Calculated properties

NaSr3SbO6 [C2] by hybrid DFT (HSE06) → computed minimum direct band gap 4.16 eV
Pt3Sn [I4/mmm] by DFT (r2SCAN) → bulk modulus B 219 GPa
Nb3In [Pm-3n] by DFT (r2SCAN) → D_calc 8.75 g/cm^3, energy above the convex hull of competing phases 33 meV atom⁻¹, cohesive energy Ec 5.48 eV per atom, D(EF) 1.62 per eV per atom
Sm2HfN3 [C2/m] by DFT (r2SCAN) (remark: 4f levels left out) → computed band gap Eg 0.00 eV
La2Te3O12 [P2_1/c] by hybrid DFT (HSE06) → E_form -1.68 eV per atom
Bi4O7 [P-1] by hybrid DFT (HSE06) → computed minimum direct band gap 2.53 eV, D_calc 9.13 g/cm^3, energy above the convex hull of competing phases 4 meV atom⁻¹; vs experiment: band gap 1.89 eV (optical gap quoted from earlier work)
Ir10Au22Be15(001) [P2/m] by DFT (r2SCAN) (remark: on (001), next to Au) → dissociative adsorption barrier of gas-phase H2O (r2SCAN) 1.79 eV, dissociation barrier of adsorbed H2O (r2SCAN) 2.02 eV, transition-state (TS) energy for H2O splitting at the r2SCAN level 1.79 eV, DFT-r2SCAN energy of side-by-side H2O dissociation products 1.56 eV
Ca6Ga2As2Se5 [R-3m], start: r²SCAN by G0W0 from r2SCAN → smallest vertical quasi-particle gap at the G₀W₀ level with an r²SCAN reference 1.37 eV, energy of the minimum direct gap above Eg in r²SCAN-based G₀W₀ 0.05 eV